SevenNet-0+D3(BJ) (machine-learned potential) gives the neutral point defect V_Se (site 1 of 3) in monoclinic Hf2Se3Te [P2_1/m, monoclinic] (24-atom host supercell, chemical potentials taken from the elemental phases) a defect formation enthalpy ΔHf of 3.3 eV.
PBE gives orthorhombic MgZnO2 [Cmmm, orthorhombic] an a-axis lattice constant of 7.881 Å, a lattice constant b of 7.887 Å, a lattice parameter c of 3.302 Å, a density ρ of 3.937 g/cm³, an average nearest-neighbor distance of 1.971 Å and an avg. distance from Mg to its 4 NNs of 1.987 Å.
PBEsol predicts that the (11-20) surface of PbSiGe2 [P3m1] (4.2 Å film) has a surface energy σ of 0.6 J/m2.
PW91 predicts that the tetragonal CsRbSe (100) surface [P4/nmm, tetragonal] (thickness t = 8.6 Å) has an IP of 2.7 eV.
revTPSS gives the point defect P_O (1-fold site) in tetragonal CSiO4 [I4_1md, tetragonal] (1/16 substitution) a total spin magnetic moment of the cell of 1 μ_B and a largest on-site spin moment of 0.262 μ_B.
SevenNet-l3i5 (machine-learned potential) predicts that orthorhombic MoFe2B4 [Immm, orthorhombic] has an E_form of -0.4 eV per atom.
PET-OMat-S (machine-learned potential) gives AlGa3N4 [P3m1] a cell volume per atom of 11 A^3/atom.
RPBE predicts that a (001)-oriented surface of karrooite (MgTi2O5) [Cmcm, orthorhombic] (thickness t = 15.2 Å) (remark: doubtful: it includes the strain energy of another functional's geometry) has a surface energy σ of 0.9 J/m2.
PBE predicts that the monoclinic ZrTiO4 (001) surface [P2/c, monoclinic] (thickness t = 7.6 Å) has a surface energy σ of 1.0 J/m2.
r²SCAN predicts that the MoSi2-type Zr2Pd (100) surface (thickness t = 8.3 Å) (remark: doubtful: it includes the strain energy of another functional's geometry) has a surface energy σ of 2.0 J/m2.
PBE predicts that tetragonal Al2Ga3P5 [I-4m2, tetragonal] has an a-axis lattice constant of 3.897 Å, a lattice parameter c of 27.52 Å, a density ρ of 3.321 g/cm³, an average nearest-neighbor distance of 2.384 Å and a shortest interatomic distance of 2.381 Å.
LDA predicts that Ti3Co3GeSi2 [P-62m] has an E_form of -0.8 eV per atom.
r²SCAN predicts that the neutral point defect As_P (site 3 of 3) in monoclinic Ta2Mo2AsP3 [Cm, monoclinic] (simulation box of 24 atoms) has a DOS within ~0.4 eV of EF of 0.339 states/eV per atom.
PBE predicts that the fergusonite LaNbO4 (010) surface (thickness t = 17.1 Å) has an IP of 6.7 eV.
PBE+D3 gives monoclinic Zn2Cd2TeSe2S [P2, monoclinic] an electron band mass of 0.08 m_e.
LDA gives monoclinic LiMg2Sn [Cm, monoclinic] a shortest interatomic distance of 2.911 Å.
r²SCAN predicts that monoclinic LaLu5Sc2O12 [Cm, monoclinic] has an E_form of -3.8 eV per atom.
PET-OMat-S (machine-learned potential) predicts that the neutral point defect V_Sn in trigonal SnGe2 [P-3m1, trigonal] (24-atom cell, Ge-rich growth conditions) has a defect formation enthalpy ΔHf of 2.3 eV.
r²SCAN predicts that trigonal Ti2NbCN2 [P3m1, trigonal] has an a-axis lattice constant of 3.058 Å and a lattice parameter c of 7.514 Å.
HSE06@PBE gives the trigonal Al5GaAs6 (10-10) surface [P31m, trigonal] (thickness t = 12.1 Å) an EA of 3.7 eV.
SevenNet-0 (machine-learned potential) predicts that the (100) surface of Y3Al2 [P42/mnm] (8.2 Å film) has a surface energy σ of 0.9 J/m2.
r²SCAN gives trigonal HfTi2N3 [P-3m1, trigonal] an a-axis lattice constant of 3.083 Å and a lattice parameter c of 7.469 Å.
revPBE predicts that the orthorhombic MoP2 (010) surface [Cmc2_1, orthorhombic] (thickness t = 5.6 Å) (remark: doubtful: it includes the strain energy of another functional's geometry) has a surface energy σ of 1.1 J/m2.
Experimentally, Co (β (HCP), P63/mmc) has a mean surface energy of 2.1 J/m². MEAM (force field) predicts that the (0001) surface of hcp Co [P63/mmc] (14.1 Å film) has a surface energy σ of 2.1 J/m2.
PBE predicts that the trigonal Mo3CrN4 (10-10) surface [P-3m1, trigonal] (thickness t = 9.8 Å) (remark: doubtful) has a surface energy σ of 1.9 J/m2.
PBE predicts that a neutral O vacancy in stishovite (SiO2) [P42/mnm] (24-atom cell) has a mean outward relaxation of the nearest neighbours around the defect of -0.041 Å and a displacement d_max of the most displaced host atom of 0.085 Å.
LAK predicts that orthorhombic Fe3Co5 [Amm2, orthorhombic] has a DOS within ~0.4 eV of EF of 0.788 states/eV per atom, a spin polarisation in the vicinity of the Fermi level of -73.00 % and a largest on-site spin moment of 2.871 μ_B.
Experiment gives bulk WMoS4 (alloy, P63/mmc) a smallest direct gap of 1.92 eV (80 K, reflectance). optB88-vdW predicts that a two-dimensional crystal of orthorhombic WMoS4 [Pmma, orthorhombic] (3 monolayers) has a computed minimum direct energy gap of 1.612 eV.
PBEsol predicts that the tetragonal Hf2Au (001) surface [I4/mmm, tetragonal] (thickness t = 5.8 Å) has a surface energy σ of 2.9 J/m2.
PBE gives the orthorhombic VTiO4 (100) surface [Cmmm, orthorhombic] (thickness t = 13.0 Å) an average nearest-neighbor distance of 1.845 Å, a film thickness t from the outermost nuclear positions of 12.80 Å and a shortest interatomic distance of 1.748 Å.
Experimentally, Ni2Si (Pnma) has a density of 7.4 g/cm³ (300 K). PBEsol gives hexagonal Ni2Si [P-62m, hexagonal] a density ρ of 7.554 g/cm³, an average nearest-neighbor distance of 2.324 Å, an a-axis lattice constant of 6.405 Å, a lattice parameter c of 2.700 Å and an avg. distance from Ni to its 4 NNs of 2.355 Å.
PBE predicts that the point defect Rh_Pt in cubic PtAs2 [Pa-3, cubic] (1/8 substitution) has an a-axis lattice constant of 6.050 Å, a doped-site bond distance d_avg, averaged over the 6 nearest neighbours of 2.484 Å and a change in cell volume per atom of -0.405 %.